{"formula": "LiBiOS", "sg": "Pca2₁", "xc": "r2SCAN+rVV10", "E_form [eV/atom]": -1.24}
{"formula": "K₂UTaO₆", "sg": "Fm3̄m", "xc": "HSE06", "calculated band gap Eg [eV]": 3.79}
{"formula": "Al(OH)2I·2H2O", "sg": "C2/c", "xc": "HSE06", "calculated band gap Eg [eV]": 5.53}
{"formula": "NiRhB", "sg": "Fdd2", "xc": "r²SCAN", "principal EFG component Vzz at the B site [×10²¹ V/m²]": 0.64, "asymmetry parameter of the electric field gradient at B": 0.96, "B quadrupolar coupling constant CQ (absolute value) [MHz]": 0.627, "highest B NQR frequency [MHz]": 0.358}
{"formula": "Ti2NbSi6", "sg": "C222", "xc": "r²SCAN", "remark": "metallic, and in good metals electrons carry most of the heat", "B/G": 1.15, "longitudinal wave velocity [km s⁻¹]": 8.68, "sound velocity vT (shear mode) [km s⁻¹]": 5.51, "mean acoustic wave velocity [km s⁻¹]": 6.06, "TD [K]": 745, "minimum lattice thermal conductivity [W/mK]": 1.9}
{"formula": "Sr₃CaCu", "sg": "Pm3̄m", "xc": "r²SCAN", "average volume of strontium atoms by Bader partitioning [Å^3]": 31.2, "average volume of calcium atoms by Bader partitioning [Å^3]": 76.8, "average volume of copper atoms by Bader partitioning [Å^3]": 55.0}
{"formula": "Na₂CuZnF₈", "sg": "Cmmm", "xc": "r²SCAN", "E_form [eV/atom]": -2.20}
{"formula": "SrSbF", "sg": "P21/m", "xc": "r2SCAN+rVV10", "hyperbolic window width [eV]": 1.64, "avg. Im ε_inter for λ from 800 to 2500 nm": 32}
{"formula": "MgZnNi4O8", "sg": "C2/m", "xc": "r2SCAN+U shifted to the HSE06 gap", "long-wavelength refractive index": 2.37, "ε_inf": 5.63, "n(589 nm)": 2.58, "birefringence Δn at long wavelengths": 0.282, "double refraction for 589 nm light": 0.366, "E_onset (direct absorption, α = 1/μm) [eV]": 2.61}
{"formula": "Gd₅Sb₃", "sg": "P6₃/mcm", "measured": "formation enthalpy -880 kJ/mol, or -1.14 eV/atom (powder, 300 K, calorimetry)", "xc": "r2SCAN+rVV10", "E_form [eV/atom]": -1.12}
{"formula": "Sc₅NSe₄", "sg": "I4/m", "xc": "r²SCAN", "calculated band gap Eg [eV]": 0.00}
{"formula": "Ba₃AgSb₂O₉", "sg": "P3̄m1", "xc": "r²SCAN", "size of the spin moment per silver atom with spin-orbit interaction included [μB]": 0.45}